DFT results

CsSbO₃ in Fd3̄m; r2SCAN+rVV10; magnetic moment: 0.00 Bohr magnetons per atom
orthorhombic magnesium germanium nitride in Pna2₁; HSE06; computed minimum vertical gap between the valence and conduction bands: 4.18 eV; mass density: 4.43 g/cc; energy above the convex hull of competing phases: -249 meV atom⁻¹ [experiment: density 4.41 g/cm³ (X-ray density, X-ray powder diffraction); MgGeN2 (Pna21): band gap 4.28 eV (film, optical transmittance)]
Ca3(AsO4)2 in P21/c; r2SCAN+rVV10; formation enthalpy: -2.50 eV per atom [experiment: Ca3(AsO4)2 (R3c): formation enthalpy -3298.7 kJ/mol (single crystal, 298 K)]
YO (yttrium monoxide) in R3̄m, element: Y; r2SCAN; mean Y 3d5/2 core-level shift due to screening: 0.80 eV
Ho₅SiSe₅ in C2/m; isotropic Eliashberg theory in r2SCAN; r2SCAN superconducting transition temperature from isotropic Eliashberg theory including any spin-orbit correction: 0.0 K
Sn₃Sb₄ in R3̄m; r2SCAN+rVV10; formation enthalpy: 0.00 eV per atom
AlIn₇As₈ in F4̄3m, temperature: 900, carriers: electrons, doping: 19; r2SCAN; Fröhlich scattering fraction for electrons in the impurity-free crystal at 900 K: 92 %; inverse electron lifetime due to polar phonons in the impurity-free crystal at 900 K: 23.3 per ps; deformation potential Ξ of the conduction band: 6.6 eV; high-frequency dielectric constant used as input to AMSET: 12.0
cobalt aluminate spinel; r2SCAN; largest atomic magnetic moment: 2.43 Bohr magnetons; magnetisation μ0M: 0.00 T; energy gain of the FM state over the most stable alternative spin configuration: -17 meV per magnetic atom [experiment: ordered moment 2.4 μB (spinel, powder, for Co, 1.6 K, zero-field 59Co NMR with measured hyperfine coupling)]
wurtz-stannite copper zinc silicon sulfide; r2SCANh; formation enthalpy: -0.73 eV per atom
InSr₃P₃ in Pnma; r2SCAN+rVV10; maximum directional lattice thermal conductivity at 300 K from the Boltzmann transport equation with r2SCAN: 3.31 W/m·K
Ag2ZnSnS4 in I-42m; Boltzmann equation in the hybrid HSE06; fractional contribution of the wave-like channel to κph at T = 300 K (BTE, HSE06 force constants): 5.99 %; κph anisotropy ratio (max/min, 300 K, HSE06-BTE): 1.34; min. principal κL (300 K, BTE, HSE06): 1.67 W/m·K; HSE06-BTE average phonon linewidth normalized by frequency at 300 K: 3.28 %; HSE06 lattice thermal conductivity κ_lat at 300 K, averaged over x, y and z: 2.04 W/m·K
La₄Te₇ in P4̄2m; r2SCAN+rVV10; bulk elastic modulus: 54 GPa
ZnMg₂BN₃ in P6₃/mmc; HSE06; formation enthalpy: -0.74 eV per atom
MgAgAs in Pnma; r2SCAN; mass density: 6.06 g/cc; energy above the convex hull of competing phases: 97 meV atom⁻¹; cohesive energy of the solid: 2.83 eV per atom; N(EF): 0.01 per eV per atom
SrMg4Pd in Pmma; r2SCAN; mass density: 3.23 g/cc; energy above the convex hull of competing phases: 3 meV atom⁻¹; cohesive energy of the solid: 2.44 eV per atom; N(EF): 0.52 per eV per atom
Sr₄BaO₅ in C2/m; the Bethe-Salpeter equation for an X-ray absorption spectrum (on r2SCAN's bands); X-ray absorption cross section at the first maximum of the oxygen K edge from the Bethe–Salpeter equation: 2.13 Mb
Co₇Fe₃ in C2/m; r2SCAN; G-modulus: 109 GPa; elastic modulus (E): 277 GPa
InAsO₃ in Pnma; HSE06; computed minimum vertical gap between the valence and conduction bands: 3.47 eV
Sb4S3 in Pnma; r2SCAN; mass density: 4.12 g/cc; energy above the convex hull of competing phases: 50 meV atom⁻¹; cohesive energy of the solid: 2.89 eV per atom
AlGa₅Ti₄ in P4/m, spin-orbit: if heavy; r2SCAN; r2SCAN resistivity of a square wire of width 8 nm at 300 K, including any spin-orbit correction: 38.5 μΩ cm
Zr₃HfN₄ in P6̄m2; r2SCAN; formation enthalpy: -1.93 eV per atom
CuLa₄ in I4/m; r2SCAN; bulk elastic modulus: 30 GPa
Gd2Mo3O12 in C2/c; derived from displacements and Berry phases for the dielectric response (r2SCAN+U+rVV10); lowest polar phonon frequency: 105 1/cm
MgBe2P2 in P-3m1; HSE06 with spin-orbit coupling where it matters, at 300 K; m*_DOS,h (HSE06): 0.70 m0
Ti₂Hf₂C₃ in C2/m; phonons alone in r2SCAN, at 300 K; electronic mean free path ℓ at T = 300 K calculated with r²SCAN: 8.8 nm
warwickite MgScO₄B, gap: G0W0, wavelength: 589, thickness: 500; r2SCAN with independent particles and G0W0's gap; spread in the absorption edge across light polarizations: 0.20 eV; linear absorption coefficient at a wavelength of 589 nm: 0.00 per μm; theoretical maximum solar cell efficiency for a film 500 nm thick: 0.0 %; high-frequency dielectric constant ε∞ in the independent-particle approximation: 2.92; Abbe number Vd: 73.0
SnIn₅Sb₃Te in P1; r2SCAN+rVV10; MFP below which phonons contribute 50% of κ_lat at 300 K (r²SCAN, BTE): 158.5 nm; fractional four-phonon contribution to the inverse lifetime of heat-carrying phonons at 300 K from Boltzmann transport theory at the r2SCAN level: 18.5 %; κL enhancement of the isotopically pure crystal over natural abundance at 300 K in r2SCAN with van der Waals interactions: 0.46 %
CdAl12O19 in P63/mmc; HSE06; computed bandgap: 3.80 eV
FeHoB in P4/nmm; r2SCAN+DMFT at 600 K with a fixed double counting (remark: 4f levels left out); visible light transmittance of a 10 nm metal film (DMFT): 25 %; paramagnetic gap from the DMFT optics calculation: 0.0 eV; DMFT optical conductivity integrated up to 0.5 eV, normalized to the band-structure value: 84 %; DMFT absorption coefficient at 5000 nm: 34.6 per μm; R(5000 nm) from DMFT: 90 %; solar-weighted absorptance of a smooth, flat surface from dynamical mean-field theory: 45.2 %
YBa₂F₇ in C2/c; r2SCAN; mass density: 5.45 g/cc; energy above the convex hull of competing phases: 39 meV atom⁻¹; cohesive energy of the solid: 5.73 eV per atom
baddeleyite-type niobium oxynitride in P2₁/c; an optimally tuned hybrid with spin-orbit coupling; computed bandgap: 2.42 eV [experiment: NbON (P21/c): band gap 2.1 eV (film)]
ZrO2 in P42/nmc; an optimally tuned hybrid (PBE-based, with a spin-orbit correction); offset of the lowest direct gap above the band gap, calculated with the optimally tuned hybrid: 0.08 eV